First-principles data

| formula | symmetry | expt. | theory | volume [Å³/atom] |
|---|---|---|---|---|
| Mg2CdZnO4 | I-42m | - | r2SCAN+D3(BJ)-ATM | 12.7 |
| NiBaGe2 | R-3m | - | MACE-MPA-0 (machine-learned potential) | 22.5 |
| Cu2Ru3Ir | P-3m1 | - | HSE06 | 13.2 |
| PdTeSe | P21/m | - | PET-OMat-S (machine-learned potential) | 23.2 |
| In2ZnCu2SeS4 | Cm | - | GGA-PBEsol | 21.1 |
| HfO2 | Pca21 | HfO2 (P21/c): volume = 11.53 Å³/atom (diffraction) | GGA-PBEsol | 11.0 |
| Mo6W5V | Immm | - | r²SCAN | 15.6 |
| Ta2Zr | P63/mmc | - | PET-MAD-S 1.6 (machine-learned potential) | 20.3 |